LiTiTe2 (lithium titanium telluride) (P-3m1, #164) | GAM | total magnetic moment per atom 0.25 Bohr magnetons per atom
Mn4SSe3 (Cm, #8) | r2SCAN+rVV10 (remark: not the ground state) | total magnetic moment per atom 2.50 Bohr magnetons per atom
CoSn2I6 (cobalt tin iodide) (C2/m, #12), lattice fixed to that of CoPb2I6 | r²SCAN | total magnetic moment per atom 0.33 Bohr magnetons per atom
intermetallic Mn3Pb (P6_3/mmc, #194) | HSE12s | total magnetic moment per atom 3.48 Bohr magnetons per atom
VS2 (R3m), -2.4% uniaxial strain along [1-100] | LDA | total magnetic moment per atom 0.00 Bohr magnetons per atom
InNiF6 (indium nickel fluoride) (R-3, #148) | PBEsol | total magnetic moment per atom 0.12 Bohr magnetons per atom
CrPb4 (Im-3m) | LDA (remark: not the ground state) | total magnetic moment per atom 0.63 Bohr magnetons per atom
intermetallic WRu2Ni (I4/mmm, #139), lattice fixed to that of WCo2Ni | LDA | total magnetic moment per atom 0.00 Bohr magnetons per atom
Co2RuSn (Fm-3m) | rMS-RPBEl | total magnetic moment per atom 1.12 Bohr magnetons per atom
FeCo2Sb (I4/mmm), -1.5% biaxial strain in the (001) plane | PBEsol | total magnetic moment per atom 1.08 Bohr magnetons per atom
TaIrCoNi (I-4m2), on the lattice of TaIrPtNi | LDA | total magnetic moment per atom 0.21 Bohr magnetons per atom
LiCo2GaO4 (lithium cobalt gallium oxide) (I-42m, #121) | mBJ | total magnetic moment per atom 0.00 Bohr magnetons per atom
Sc3FeO (scandium iron oxide) (Pm-3m, #221) | LDA+U+SOC | total magnetic moment per atom 0.38 Bohr magnetons per atom
LaGd2Pb9 (P-3m1) | HSE06 | total magnetic moment per atom 1.21 Bohr magnetons per atom
GeCu2O4 (Fddd, #70) | AM05+U | total magnetic moment per atom 0.00 Bohr magnetons per atom
Rb2VMnF6 (rubidium vanadium manganese fluoride) (Fm-3m, #225) | r²SCAN | total magnetic moment per atom 0.20 Bohr magnetons per atom
intermetallic Gd5YAg4Al2 (I4/mmm, #139) | PBEsol | total magnetic moment per atom 3.00 Bohr magnetons per atom
MnFe3Au2C2 (Pm) | r2SCAN+rVV10 | total magnetic moment per atom 1.06 Bohr magnetons per atom
intermetallic Co4Rh (I4/m, #87) | GAM | total magnetic moment per atom 1.66 Bohr magnetons per atom
VInSbF6 (P3, #143), +1% equibiaxial strain in (0001) | SCAN+rVV10 | total magnetic moment per atom 0.33 Bohr magnetons per atom
quaternary Heusler CrFeCoGa | MGGAC (remark: doubtful: the cells may be in different spin or electronic states, so their differences needn't come from the stated change) | total magnetic moment per atom 1.04 Bohr magnetons per atom; vs experiment: saturation moment per atom = 0.5175 μB (cubic quaternary Heusler, LiMgPdSn type, 8 K, magnetisation isotherm)
SrTiF5 (strontium titanium fluoride) (C2/c, #15), P = 6 GPa | HSE06 | total magnetic moment per atom 0.14 Bohr magnetons per atom
LuMnNiGe2 (I-4m2) | PBEsol | total magnetic moment per atom 0.31 Bohr magnetons per atom
Fe6Co3SiGe2 (C2/m, #12) | LDA | total magnetic moment per atom 1.28 Bohr magnetons per atom
L12 MnPt3 (Pm-3m, #221), +2% equibiaxial strain in (111) | OFR2 | total magnetic moment per atom 1.08 Bohr magnetons per atom; vs experiment: unstrained MnPt3 (Cu3Au type, Pm-3m): saturation moment per atom = 1.01 μB (0 K, ordered state)
intermetallic PdCo8 (I4/mmm, #139), (001) in-plane biaxial strain of +3%, no out-of-plane cell relaxation | optB88-vdW | total magnetic moment per atom 1.52 Bohr magnetons per atom
intermetallic MnSn2 (P4/mmm, #123) | v2-sregTM (remark: not the ground state) | total magnetic moment per atom 1.21 Bohr magnetons per atom
Sr2Fe2OS2Cl2 (I4/mmm, #139), uniaxial strain ∥ [001]: +2% | optB86b-vdW | total magnetic moment per atom 0.89 Bohr magnetons per atom
K2BiRuO6 (potassium bismuth ruthenium oxide) (Fm-3m, #225) | PBEsol+SOC | total magnetic moment per atom 0.10 Bohr magnetons per atom
L12 FeCu3 (Pm-3m, #221) | r²SCAN (remark: not the ground state) | total magnetic moment per atom 0.76 Bohr magnetons per atom
intermetallic Mg4SrEr (I-4m2, #119) | PBEsol | total magnetic moment per atom 0.40 Bohr magnetons per atom
Cu2InCoSe4 (copper indium cobalt selenide) (I-42m, #121) | OFR2 | total magnetic moment per atom 0.28 Bohr magnetons per atom